Calculated properties

## TaFeTe2 (P3m1)
rVV10 results
density of states within about 0.2 eV of the Fermi level: 0.513 states/eV per atom
mean Fermi velocity: 1.786 10⁵ m/s
spin polarisation near the Fermi level: -63.16 %
shear modulus (Hill average): 17.73 GPa
Young's modulus (Hill average): 47.36 GPa
elastic constant C11: 136.0 GPa

## Sb2Se3 (P21/c), freestanding sheet, 1 layer
TM results
mean electron mass: 0.34 electron masses

## Hf3Ge2 (P4/mbm)
r²SCAN results
density of states within about 0.2 eV of the Fermi level: 0.609 states/eV per atom

## BaSn2Te3(010) slab (P-1), 14.0 Å film
LDA results
remark: doubtful: it includes the strain energy of another functional's geometry
surface energy: 0.42 J/m²

## Cs2CaSe2 (C2/c)
HSE results
calculated widest gap near the Fermi level: 3.046 eV
calculated gap between filled and empty levels: 3.046 eV

## V6RhGa (Pm-3), rhodium-site gold, 1 in 4
GGA-PBEsol results
substitution energy: 1.03 eV

## monoclinic wolframite ScNbO4, scandium-site ruthenium, 1 in 4
SOGGA results
remark: doubtful
calculated widest gap near the Fermi level: 1.287 eV
experimental value: undoped ScNbO4 (monoclinic wolframite-type, P2/c): band gap 4.8 eV (powder, UV-vis diffuse reflectance)

## Ba2AgZn3Sb4 (P-4m2), antimony-site tin (site 1 of 3), 25% Sn
MS-B86bl results
density of states within about 0.4 eV of the Fermi level: 0.234 states/eV per atom

## W2Mo3S10 (Cm), freestanding sheet, 1 layer
r2SCAN+rVV10 results
calculated smallest direct gap: 1.839 eV
experimental value: Mo0.6W0.4S2 (alloy, P63/mmc): optical gap 1.83 eV (film, 5.2 nm, A exciton peak in optical transmission)

## GeSiO4 (P-421m)
SevenNet-l3i5 (machine-learned potential) results
energy of formation: -2.09 eV per atom

## NiPt (C2/m), nickel-site cobalt (next to 4 Ni and 8 Pt), 1 in 16
MACE-MPA-0 (machine-learned potential) results
substitution energy: 0.02 eV

## Zn8S5Se3 (Pmm2), selenium-site bromine (site 2 of 2), 1 in 6
r²SCAN results
substitution energy: 1.95 eV